First-principles data

DFT-LDA predicts that a neutral missing selenium atom (v_Se) in ordered HfS₁.₅Se₀.₅ (P3m1, trigonal) (24-atom host supercell) (remark: doubtful) has a DOS near EF (about ±0.4 eV) of 0.318 states/eV per atom.
r2SCAN meta-GGA gives FeCr2S4 (Fd-3m) a DOS near EF (about ±0.4 eV) of 0.356 states/eV per atom, a spin polarization near the Fermi level of 96.02 % and a largest atomic spin magnetic moment of 3.068 Bohr magnetons. Experiment gives FeCr2S4 (Fd-3m) an ordered moment of 3.69 μB (for Fe, 4 K, neutron powder diffraction).
DFT (PBEsol) predicts that a neutral Co-on-Ti antisite in TiCoSi (P31m) (27-atom cell) has a DOS near EF (about ±0.4 eV) of 0.757 states/eV per atom.
r2SCAN meta-GGA predicts that a neutral tungsten antisite on the zirconium site (W_Zr) (site 1 of 2) in Zr₄WC₅ (R3̄m, rhombohedral) (30-atom host supercell) has a DOS near EF (about ±0.4 eV) of 0.234 states/eV per atom.
DFT (PBEsol) predicts that a neutral missing hafnium atom (v_Hf) in HfZrCN (R3m, rhombohedral) (28-atom host supercell) has a DOS near EF (about ±0.4 eV) of 0.175 states/eV per atom.
DFT-LDA predicts that Sn substituting for Sb in InAlAsSb (P3m1) (1 in 9) has a DOS near EF (about ±0.4 eV) of 0.114 states/eV per atom.
PBE+D3 predicts that Sn substituting for C (site 2 of 3) in SiC (C2) (1 in 15) (remark: doubtful: the average over energy may be far from the value at the Fermi level itself, and can even change the other way) has a DOS near EF (about ±0.4 eV) of 0.129 states/eV per atom.
DFT (PBEsol) predicts that a 2D sheet of ordered Ta₀.₇₅Nb₀.₂₅S₂ has a DOS near EF (about ±0.4 eV) of 0.618 states/eV per atom and a maximum zone-centre phonon frequency ω_max of the modelled cell of 389.4 cm⁻¹.
r2SCAN+SOC gives NiCuAl₅ (R3m, rhombohedral) a DOS near EF (about ±0.4 eV) of 0.359 states/eV per atom.
rev-vdW-DF2 predicts that gallium on the germanium site (Ga_Ge) in orthorhombic platinum monogermanide (on 1 of 16 sublattice sites) has a DOS near EF (about ±0.4 eV) of 0.260 states/eV per atom.
DFT (PBEsol) predicts that niobium on the tantalum site (Nb_Ta) (next to 7 Ge and 3 Si) in Ta₃Ge₅Si (C2, monoclinic) (on 1 of 9 sublattice sites) has a DOS near EF (about ±0.4 eV) of 0.323 states/eV per atom.
r2SCAN meta-GGA gives germanium on the arsenic site (Ge_As) (site 2 of 3) in Ga₄NAs₃ (Cm, monoclinic) (Ge doping level: 16.7%) a DOS near EF (about ±0.4 eV) of 0.147 states/eV per atom.
DFT (PBE) predicts that a neutral missing zirconium atom (v_Zr) in ordered Zr₀.₅Ti₀.₅H (Pmmm, orthorhombic) (32-atom host supercell) has a DOS near EF (about ±0.4 eV) of 0.637 states/eV per atom.
rev-vdW-DF2 predicts that chlorine on the selenium site (Cl_Se) (site 2 of 4) in 4Hc-tantalum(IV) selenide (on 1 of 24 sublattice sites) (remark: doubtful) has a DOS near EF (about ±0.4 eV) of 0.629 states/eV per atom.
r2SCAN meta-GGA predicts that CoRu (P4/mmm, tetragonal) has a DOS near EF (about ±0.4 eV) of 1.274 states/eV per atom, a spin polarization near the Fermi level of -15.77 % and a largest atomic spin magnetic moment of 1.403 Bohr magnetons.
DFT-LDA gives a neutral native molybdenum interstitial (Moᵢ) in Mo₃ReS₆Se₂ (Cm, monoclinic) (24-atom host supercell) (remark: doubtful: the cells may differ in a second way, such as a distortion that only some of them made, so their differences needn't come from the stated change) a DOS near EF (about ±0.4 eV) of 0.355 states/eV per atom.